DFT results

## Zn5O4F2 in Cm
DD-RSH-CAM with spin-orbit coupling results
computed VBM–CBM gap: 4.2 eV

## Mg15PbTe16 in P-4m2
G0W0 with spin-orbit coupling results
computed VBM–CBM gap: 2.3 eV

## calcite-type GaBO3
HSE06 results
computed VBM–CBM gap: 6.3 eV

## Ga2InScN4 in Pc
HSE06 results
computed VBM–CBM gap: 3.2 eV

## NbYO4 in I41/amd
HSE06 results
computed VBM–CBM gap: 5.7 eV
experimental value: NbYO4 (C2/c): band gap 4.4 eV (transmittance)

## Li10BaLa4Al4SiO20 in I-42m
HSE06 results
computed VBM–CBM gap: 6.5 eV

## TaK3F8 in P63mc
r²SCAN results
computed VBM–CBM gap: 4.4 eV

## SrTl2O2 in R-3m
HSE06 results
computed VBM–CBM gap: 2.4 eV

## rocksaline MoMgN2
HSE06 results
computed VBM–CBM gap: 1.2 eV

## AlLiSi2N4 in Pbca
HSE06 results
computed VBM–CBM gap: 5.0 eV

## PdLa6I8 in R-3
HSE06 results
computed VBM–CBM gap: 0.0 eV

## LuNaO2 in R-3m
DD-RSH-CAM with spin-orbit coupling results
computed VBM–CBM gap: 7.3 eV